- HfGeSi$_{2}$O$_{8}$ (#119), +2% isotropic strain within the (110) plane: SevenNet-0 (machine-learned potential) E$_{strain}$ 7.818 meV/atom, mean in-plane normal stress in the tension-positive convention 5.944 GPa
- Sc3InAl2N6 (Cm), +1.5% biaxial strain in the (001) plane: HSEsol theoretical minimum direct band gap 2.261 eV
- MgZnO$_{2}$ (#115): rigid-ion Morse (force field) (remark: without LO-TO splitting) highest phonon wavenumber at q = 0 (without LO–TO splitting) 667 cm⁻¹
- Nb$_{2}$AsP (#44), uniaxially strained by -0.75% along [001]: GGA-PBE E$_{strain}$ 0.458 meV/atom, uniaxial stress (tension positive) -1.329 GPa
- 1T-NbSe$_{2}$ (#164), -1% isotropic strain within the (0001) plane: LDA theoretical band gap 0.00 eV; vs lab value: unstrained NbSe2 (trigonal prismatic polymorph): band gap 0 eV (a metal, no gap)
- Hg2CrGe2 (Imm2): BLYP ΔH$_{f}$ 0.14 eV/atom
- InGa$_{2}$AlO$_{6}$ (#146): MACE-MPA-0 (machine-learned potential) average volume per atom 10.4 Å^3/atom
- NiRhF5 (Cmcm): PBE+U net magnetic moment μ 0.00 μB/atom
- SnSi$_{3}$ (#31): GGA-PBE ρ$_{calc}$ 3.538 g/cm3, average nearest-neighbour interatomic distance 2.417 Å, a-axis length 4.044 Å, lattice parameter b 6.707 Å, lattice constant c 7.025 Å, mean bond length between the Sn site and its 4 nearest neighbours 2.603 Å
- Pb$_{7}$S$_{2}$Se$_{5}$ (#166): MACE-MPA-0 (machine-learned potential) modulus of rigidity (Hill average) 22.31 GPa, VRH-averaged elastic modulus E 57.44 GPa, single-crystal elastic constant C11 73.03 GPa, single-crystal elastic constant C12 26.29 GPa, single-crystal elastic constant C13 35.44 GPa, single-crystal elastic constant C33 64.34 GPa
- CoAgCu (#156): EAM (force field) modulus of rigidity (Hill average) 38.64 GPa, VRH-averaged elastic modulus E 105.7 GPa, single-crystal elastic constant C11 199.2 GPa, single-crystal elastic constant C12 105.2 GPa, single-crystal elastic constant C13 93.62 GPa, single-crystal elastic constant C33 219.0 GPa
- Li$_{2}$CO$_{3}$ (#12): SevenNet-l3i5+D3(BJ) (machine-learned potential) ΔH$_{f}$ -1.88 eV/atom; vs lab value: Li2CO3 (C2/c): formation enthalpy -1215.9 kJ/mol (298 K)
- MnS (#36), uniaxially strained by -1% along [001]: SevenNet-0 (machine-learned potential) (remark: doubtful) average volume per atom 22.5 Å^3/atom; vs lab value: unstrained MnS (F-43m): volume 21.95 Å³/atom (diffraction)
- CoPt$_{2}$Ni (#65): GGA-PBE net magnetic moment μ 0.85 μB/atom
- Mn2FeNi (P4mm): r²SCAN net magnetic moment μ 2.25 μB/atom
- AgAl$_{3}$ (#65), uniaxially strained by +0.8% along [010]: GGA-PBEsol average DOS within approximately ±0.2 eV of the Fermi level 0.349 states/eV per atom
- TaNb$_{4}$N$_{5}$ (#38), +0.8% isotropic strain within the (010) plane: GGA-PBEsol average volume per atom 10.8 Å^3/atom
- NbCo$_{2}$ (#227), in the unit cell of MoCo$_{2}$: SevenNet-0 (machine-learned potential) (remark: without LO-TO splitting) highest phonon wavenumber at q = 0 (without LO–TO splitting) 347 cm⁻¹
- In$_{5}$Al$_{3}$N$_{8}$ (#12): GGA-PBEsol directionally averaged hole effective mass (harmonic mean) 0.681 mₑ
- Co$_{3}$SeGe$_{2}$S (#160), in the unit cell of Co$_{3}$SeSn$_{2}$S: GGA-PBE average DOS within approximately ±0.2 eV of the Fermi level 0.711 states/eV per atom, spin polarization near the Fermi level 30.04 %, largest atomic spin magnetic moment 0.310 μ_B
- rock-salt SnS (#225), -1% isotropic strain within the (001) plane: GGA-PBEsol average volume per atom 23.1 Å^3/atom; vs lab value: unstrained SnS (Fm-3m): volume 24.39 Å³/atom (diffraction)
- WMoSe$_{3}$Te, 2D sheet, uniaxially strained in-plane by +0.75%, normal to a shortest lattice vector: r²SCAN directionally averaged hole effective mass (harmonic mean) 0.551 mₑ
- Sc3YIn2N6 (C2/m): LDA ΔH$_{f}$ -1.44 eV/atom
- Cd$_{7}$S$_{6}$Se (#160): SevenNet-l3i5 (machine-learned potential) average volume per atom 26.7 Å^3/atom
- MgCrO$_{2}$ (#123): SCAN (remark: not the ground state) net magnetic moment μ 0.78 μB/atom
- ZrHfN2 (P-6m2): GGA-PBE average volume per atom 11.9 Å^3/atom
- ScBi2SbTe6 (R3m): LDA average volume per atom 31.5 Å^3/atom
- GeSe, sheet: GGA-PBEsol ionization potential (IP) 4.27 eV
- ScInN$_{2}$ (#123), uniaxially strained by -1% along [110]: PW91 lowest zone-centre optic mode frequency (negative when imaginary) 140.7 cm⁻¹
- TiP (#225), relaxed from C2/m: r²SCAN average DOS within approximately ±0.4 eV of the Fermi level 0.607 states/eV per atom
- TiPtSe4, sheet: GGA-PBE electron affinity (EA) 5.13 eV
- Mg$_{2}$CdZnTe$_{4}$ (#8): MACE-MPA-0 (machine-learned potential) lowest zone-centre optic mode frequency (negative when imaginary) 31.67 cm⁻¹